Computed values

1. monoclinic La₂PSe [C2/c]: HISS calculated Eg 0.00 eV
2. orthorhombic ordered MoS₀.₅Te₁.₅ [Pmn2₁], 2D form, 2L: HSE calculated Eg 1.06 eV
3. orthorhombic ordered Hf₂.₅Zr₀.₅PAs [Amm2]: HSE calculated Eg 0.00 eV
4. orthorhombic In₂AlSb₃ [Pmmn], (100) surface plane, 5.0 Å thin film: HSE calculated Eg 0.00 eV
5. rhombohedral LiInSe₂ [R3̄m], (101̄0) surface plane, 5.6 Å thin film: HSE calculated Eg 1.45 eV [experiment: bulk LiInSe2 (Pna21): band gap 2.85 eV]
6. ScPd5Ag2 [I4/mmm], (100) surface, 8.0 Å film: HSE calculated Eg 0.00 eV
7. tetragonal Sc₃AuAl₂ [P4/mmm], (110) surface plane, 12.0 Å thin film: AM05 calculated Eg 0.00 eV
8. triclinic ordered Mg₀.₈Zn₀.₂S₀.₂Te₀.₄Se₀.₄ [P1]: r²SCAN calculated Eg 2.79 eV
9. tetragonal TlCuS [P4/nmm], 2D form, layer count 1: evGW0@r2SCAN calculated Eg 1.41 eV
10. orthorhombic LaBrI₂ [Cmcm], 2D form, layer count 1: r2SCAN+D3(BJ) calculated Eg 2.89 eV
11. tetragonal CaY₂Cu [P4/mmm], (110) surface plane, 9.9 Å thin film: HSE calculated Eg 0.00 eV
12. rhombohedral Co₃PdNi [R3m]: HSE calculated Eg 0.00 eV
13. WAg [Cmme], (100) surface, 6.3 Å film: r2SCAN+SOC calculated Eg 0.00 eV
14. tetragonal ordered Ba₂Sr₀.₇₅Ca₀.₂₅NBi [I4/mmm]: HSE calculated Eg 0.25 eV
15. orthorhombic ZrGeSSe₃ [Cmc2₁], 2D form, layer count 1: HSE03 calculated Eg 1.56 eV
16. orthorhombic Ca₂Cu₂Ga [Immm], (100) surface plane, 8.5 Å thin film: BLYP calculated Eg 0.00 eV
17. TiCo, film with its surfaces parallel to the (001) planes, around 8 angstroms thick, outermost cobalt swapped out for nickel: HSE calculated Eg 0.00 eV
18. tetragonal LaCu₂GaGe [P4/nmm], (100) surface plane, 8.4 Å thin film: HISS calculated Eg 0.00 eV
19. cubic IrRh₃ [Pm3̄m]: HSE12s calculated Eg 0.00 eV
20. orthorhombic NiSnSb [Pmn2₁], (010) surface plane, 10.9 Å thin film: HSE calculated Eg 0.00 eV
21. tetragonal Ti₄Pt₅Zn [P4/mmm]: HSE calculated Eg 0.00 eV
22. monoclinic ordered MgHfPt₂Sb₀.₅As₁.₅ [C2]: optB88-vdW calculated Eg 0.00 eV
23. ScIn2AlN4 [R3m], (11-20) surface, 4.7 Å film: vdW-DF3-opt2 calculated Eg 0.00 eV
24. orthorhombic CaNi₂P₄ [Fddd], (100) surface plane, 5.1 Å thin film: r²SCAN calculated Eg 0.00 eV
25. KHBr2 [I4/mcm], (100) surface, 10.9 Å film: TASK (remark: doubtful: the result may have an error that comes from the set-up or the analysis) calculated Eg 7.09 eV
26. In2Ga3AsSb4 [Imm2], (010) surface, 8.8 Å film: r²SCAN calculated Eg 0.51 eV
27. cubic FeCoNi₆ [Fm3̄m]: HISS calculated Eg 0.00 eV
28. tetragonal ordered Mg₀.₅Hg₀.₂₅Zn₀.₂₅S [I4̄2m], (100) surface plane, 11.3 Å thin film: GGA-PBEsol calculated Eg 1.82 eV
29. alpha-AgVO₃, (001) surface plane, 5.3 Å thin film: HISS calculated Eg 3.86 eV
30. Zr₂Co₂Sn, film with its surfaces parallel to the (100) planes, approximately 11 Å thick, indexed in the ordered unit cell, with Fe on the outermost Co sites: HISS calculated Eg 0.00 eV
31. barite-type KBF₄, (010) surface plane, 8.2 Å thin film: HSE calculated Eg 9.28 eV
32. monoclinic Sr₃V₂O₈ [C2], (100) surface plane, 4.4 Å thin film: HSE calculated Eg 4.96 eV [experiment: bulk Sr3V2O8 (R-3m): band gap 3.75 eV (powder, UV-vis diffuse reflectance)]